Computed values

We ran GGA-PBEsol on Rh2ZnB (P21/m) and found that its theoretical VBM–CBM gap is 0.00 eV. We ran GGA-PBEsol on tetragonal In$_{5}$Ti$_{4}$Sc (P4/mmm, tetragonal) and found that its lowest optical-branch frequency at the BZ center (negative for an imaginary mode) is 50.63 cm^-1. When elpasolite cesium sodium lanthanum chloride is calculated with SevenNet-l3i5+D3(BJ) (machine-learned potential), the enthalpy of formation is -2.31 eV atom⁻¹. In experiments on Cs2NaLaCl6 (Fm-3m), the formation enthalpy is -2391 kJ/mol (ideal cryolite (elpasolite), cubic, single crystal, 298 K, solution calorimetry with thermochemical cycle). When cubic Fe$_{2}$CrV(110) surface (F$\bar{4}$3m, cubic) (6.0 Å thick layer) is calculated with r²SCAN (remark: doubtful), the work function φ is 4.79 eV. When CaZn2P2 (P-3m1) is calculated with GGA-PBEsol, the atomic volume is 18.5 Å³/atom. Measurements on it find a volume of 19.31 Å³/atom (diffraction). When a neutral Pt-on-Hf antisite (site 1 of 2) in Hf3FePt12 (P4/mmm) (32-atom cell) is calculated with r²SCAN, the mean outward relaxation of the nearest neighbours around the defect is 0.009 angstrom and the greatest distance moved by any host atom is 0.085 angstrom. When tetragonal Cu$_{6}$Pt (I4/mmm, tetragonal) is calculated with MEAM (force field) (remark: doubtful: it relaxed to a cell whose proportions differ from the given one's by over 8%), the B$_{0}$ is 155 GPa. We ran DD-r2SCANH on Bi substituting for Te in CsLaTe2 (R-3m) (1 in 14) and found that its total magnetic moment per cell is 1 μB and its highest spin magnetic moment among all atomic sites is 0.512 μB. When a substitutional Mg impurity at the In site (next to 2 Ga and 10 In) in monoclinic GaIn$_{6}$ (C2/m, monoclinic) (1-in-24 replacement) is calculated with GGA-PBEsol, the N(E) within ~0.4 eV of E$_{F}$ is 0.399 states/eV per atom. When the (100) surface of YBiV2O8 (I-4m2) (10.8 Å film) is calculated with GGA-PBEsol, the EA is 4.55 eV. We ran GGA-PBEsol on a substitutional Mn impurity at the Pt site in orthorhombic PtTiSi (Pnma, orthorhombic) (1-in-8 replacement) (remark: doubtful: the moment doesn't fit the electron count, so bands are partly filled on this k-mesh) and found that its theoretical energy separation between the highest filled and lowest empty states is 0.000 eV. We ran SOGGA on tetragonal TlCs$_{2}$Cl$_{5}$ (I4mm, tetragonal) and found that its harmonic mean of the directional hole effective masses is 2.507 m_0. We ran PET-OMAD-S (machine-learned potential) on tetragonal BiSn$_{2}$Ga$_{2}$ (P4/mbm, tetragonal) and found that its elastic stiffness constant C$_{11}$ is 49.68 GPa, its elastic stiffness constant C$_{12}$ is 57.46 GPa, its elastic stiffness constant C$_{13}$ is 38.64 GPa, its elastic stiffness constant C$_{33}$ is 76.11 GPa and its elastic stiffness constant C$_{44}$ is 8.74 GPa. We ran r²SCAN on trigonal AlCoIr$_{2}$ (P3m1, trigonal) (remark: doubtful) and found that its enthalpy of formation is -0.17 eV atom⁻¹. We ran HSE on orthorhombic NiHf$_{2}$C(001) surface (Cmcm, orthorhombic) (10.1 Å thick layer) and found that its work function φ is 3.68 eV. We ran GGA-PBEsol on orthorhombic CoRh$_{2}$W (Ama2, orthorhombic) and found that its unit cell dimension a is 4.251 angstrom, its cell length b is 9.232 angstrom, its cell length c is 5.332 angstrom, its theoretical density is 14.24 g/cm³, its average nearest-neighbor distance is 2.586 angstrom and its minimum atomic pair distance r$_{min}$ is 2.573 angstrom.